DFT results

cubic GeSe; PET-MAD-S 1.6 (machine-learned potential) (remark: doubtful: the cell's symmetry or starting geometry may have kept it from a lower structure); volume 22.4 Å³ per atom [observed: GeSe (Pnma): volume 22.91 Å³/atom (diffraction)]
Ba$_{6}$CoNi$_{2}$Ge$_{3}$ (#8); hybrid DFT (HSE06) (remark: doubtful); energy of formation -0.38 eV per atom
Ta3In (P4/mmm), -1.2% biaxial strain in the (100) plane; hybrid DFT (HSE06) (remark: without LO-TO splitting); top optical phonon 189 cm⁻¹
Sr2BeAs2 (Cmc21); PET-OMat-S (machine-learned potential); shear modulus (Hill average) 24.41 GPa; Young's modulus (Hill average) 60.75 GPa; Poisson's ratio (Hill average) 0.244; longitudinal speed of sound in a polycrystal 4.188 km/s; transverse speed of sound in a polycrystal 2.436 km/s; elastic Debye temperature 268.3 K